Calculated properties

crystal, symmetry, system, theory, remark, result, measured
GaAl3O6, Pc, -, r²SCAN, without LO-TO splitting, maximum zone-center phonon frequency (no LO-TO splitting) 794 cm^-1, -
Ba2C7O, #12, -, r²SCAN, -, incompressibility 90 GPa, -
Hf3Co8Ni4, #225, -, r²SCAN, -, cell volume per atom 12.6 Å³/atom, -
CuBS2, Pna21, -, r²SCAN, -, total magnetic moment per atom 0.00 μB/atom, -
InMo2O4, #187, -, r²SCAN, -, ρ 5.64 g/cm3; E_coh 5.26 eV per atom; total density of states (TDOS) at E_F 0.208 per eV per atom, -
ScHf7Au8In8, F-43m, -, r²SCAN, -, rigidity modulus 48 GPa; elastic modulus (E) 127 GPa, -
Tb2Ir3Si, #194, (0001) surface, r²SCAN, -, surface formation energy 1.74 J/m2, -
Sc2ZrS4, #139, (100) surface, r²SCAN, -, workfunction 3.60 eV, -
LuPt7, #225, -, r²SCAN, -, total magnetic moment per atom 0.00 μB/atom, -
titanium(IV) oxide(H), -, -, HSE06, -, formation energy per atom -3.15 eV per atom, "TiO2 (P42/mnm): formation enthalpy = -943.9 kJ/mol (298 K, CODATA review of thermochemical data)"
HfMo2In2C2, #194, -, r²SCAN, -, cell volume per atom 15.3 Å³/atom, -
HfCoSi, Pnma, -, r²SCAN, -, formation energy per atom -0.80 eV per atom, -